First-principles data

Crystal & Space group & Case & Functional & Remark & Result & expt. \\
\hline
C & Fd-3m & - & DFT-PBE & doubtful: it includes the strain energy of another functional's geometry & ΔE relative to P63/mmc 98.61 meV/atom & - \\
orthorhombic Pb$_{2}$BiTaO$_{6}$ & Amm2, no. 38 & biaxially strained by -3% in the (100) plane & DFT-PBEsol & - & maximum first-shell Ta–neighbour separation r$_{max}$ 1.926 Å; ε$_{zz}$ (z normal to the (100) plane) 2.003 % & - \\
CsCl-type VMn & - & - & TPSS & - & volume 11.6 Å³/atom & volume = 12.19 Å³/atom (diffraction) \\
monoclinic Cu$_{3}$In$_{2}$AlO$_{6}$ & C2/m, no. 12 & - & SevenNet-0 (machine-learned potential) & - & ΔH$_{f}$ -1.44 eV/atom & - \\
Sn3GeO8 & C2/m & +1.5% biaxial strain in the (010) plane & DFT-PBEsol & - & maximum first-shell Sn–neighbour separation r$_{max}$ 2.111 Å; ε$_{zz}$ (z normal to the (010) plane) -0.971 % & - \\
2H-Si & - & biaxially strained by +1% in the (10$\bar{1}$0) plane & DFT-PBE & - & calculated minimum direct band gap 0.959 eV & unstrained Si (diamond, Fd-3m): smallest direct gap = 3.4 eV (approximate) \\
L12 TiPd$_{3}$ & - & with the lattice vectors of TiZn$_{3}$ & WC & without LO-TO splitting & highest Γ-point phonon frequency 225 1/cm & - \\
CuAu-ordered GaSb$_{0.5}$As$_{0.5}$ & P$\bar{4}$m2, no. 115 & - & DFT-PBE & - & volume 26.9 Å³/atom & - \\
orthorhombic Sn$_{2}$GeC & I2$_{1}$2$_{1}$2$_{1}$, no. 24 & - & PET-OMat-S (machine-learned potential) & - & lowest ω$_{opt}$(Γ) (< 0 if imaginary) 55.27 1/cm & - \\
zinc-blende InSb & F-43m & - & DFT-r2SCAN & - & melting point 946.2 K & melting point = 536 °C, or 809 K \\
orthorhombic La$_{2}$Co$_{3}$Cu$_{3}$ & Pmmm, no. 47 & biaxially strained by +2.4% in the (001) plane & DFT (LDA) & - & length of lattice vector a 3.701 Å; b 3.958 Å; unit-cell parameter c 8.080 Å; crystal density 9.051 g/cc; average nearest-neighbor distance 2.675 Å; shortest Co–neighbor distance in the first coordination shell 2.656 Å & - \\
NbWTe4 & P-6m2 & - & rev-vdW-DF2 & - & DOS within ~0.2 eV of E$_{F}$ 0.584 states/eV per atom & - \\
Hf2Ti4C3N3 & Cm & - & DFT-r2SCAN & - & DOS within ~0.4 eV of E$_{F}$ 0.298 states/eV per atom & - \\
orthorhombic ordered Hf$_{0.6}$Zr$_{0.2}$Ti$_{0.2}$N & Imm2, no. 44 & biaxially strained by +0.75% in the (001) plane & DFT-r2SCAN & - & volume 11.4 Å³/atom & - \\
GaB3N2P2 & P3m1 & - & GFN1-xTB (tight binding) & - & volume 10.7 Å³/atom & - \\
rhombohedral ordered Cr$_{2}$S$_{1.5}$Se$_{1.5}$ & R3, no. 146 & - & DFT-r2SCAN & - & hole effective mass m$_{h}$* harmonically averaged over directions 0.379 mₑ; maximum site-projected spin moment 2.982 μB & - \\